DFT results

Pt4Sc2YLaMg2 in C222
functional: PET-MAD-S 1.6 (machine-learned potential)
mean atomic volume: 21.3 Å^3/atom

TaCo2Si2 in I4/mmm
functional: HISS+SOC
mean atomic volume: 12.1 Å^3/atom

NiCoGe4 in R-3m
functional: HSE06
mean atomic volume: 14.7 Å^3/atom

ordered Zr0.5Ti0.5TaSi in P4mm
functional: r2SCAN-L
mean atomic volume: 17.4 Å^3/atom

PdKCsCl4 in Pmmm, +1.5% biaxial strain in the (001) plane
functional: BEEF-vdW
mean atomic volume: 36.4 Å^3/atom

Sn5Si in P-62m
functional: PBEsol
mean atomic volume: 24.4 Å^3/atom

SnZnS2 in Pmc21
functional: rev-vdW-DF2
mean atomic volume: 25.8 Å^3/atom

InClBr2 in Cm
functional: HSE06+D3
mean atomic volume: 31.0 Å^3/atom

Ga6As5N in P31m
functional: SOGGA
mean atomic volume: 20.1 Å^3/atom

SnHg4S2Te3 in Cm
functional: r2SCAN-L
mean atomic volume: 29.5 Å^3/atom

Rh3V in P63/mmc
functional: r2SCAN+SOC
mean atomic volume: 13.4 Å^3/atom
measured: Rh3V (Pm-3m): volume = 13.55 Å³/atom (diffraction)

ordered Sn0.5Ge0.5Se in Cm
functional: vdW-DF-cx
mean atomic volume: 25.4 Å^3/atom